PBE gives monoclinic VNb2TaO8 in P2/m, #10 (-1.5% equibiaxial strain in (100)) (remark: doubtful) a net magnetic moment μ of 0.20 μB per atom.
LDA predicts that L21 CrMn2Al in Fm-3m has a net magnetic moment μ of 0.24 μB per atom.
r²SCAN gives monoclinic H4MnO2Br2 in C2/m, #12 (uniaxial strain ε = +3% along [010]) (remark: not the ground state) a net magnetic moment μ of 0.56 μB per atom.
PBEsol+U predicts that orthorhombic VNbO4 in Cmmm, #65 has a net magnetic moment μ of 0.33 μB per atom.
PBE predicts that YFeO3 in R-3c has a net magnetic moment μ of 0.58 μB per atom.
PBE+D3(BJ) gives orthorhombic ordered TiCl1.5I1.5 in Amm2, #38 (uniaxial ε_[100] = +1%, ε_⊥ = 0) a net magnetic moment μ of 0.04 μB per atom.
PBEsol predicts that tetragonal MnFePd3Ni3 in P-4m2, #115 (uniaxial ε_[110] = +1%, ε_⊥ = 0) has a net magnetic moment μ of 1.22 μB per atom.
r²SCAN+rVV10 gives trigonal ordered VS0.5Se1.5 in P3m1, #156 (+2% (0001) biaxial strain, out-of-plane dimension fixed) a net magnetic moment μ of 0.33 μB per atom.
r²SCAN gives W3VS8 in P-6m2 a net magnetic moment μ of 0.08 μB per atom.
PBE predicts that VO in R-3m (-0.5% uniaxial strain along [0001]) has a net magnetic moment μ of 0.00 μB per atom.
PBE gives cubic Ru5Cu3 in Im-3m, #229 a net magnetic moment μ of 0.39 μB per atom.
When unstrained FePd3 (Pm-3m) is measured, the net moment is 1.1 μB/atom (reduced to 0 K, by magnetic induction measurements). r²SCAN gives L12 FePd3 in Pm-3m (+2.4% biaxial strain in the (110) plane) a net magnetic moment μ of 1.11 μB per atom.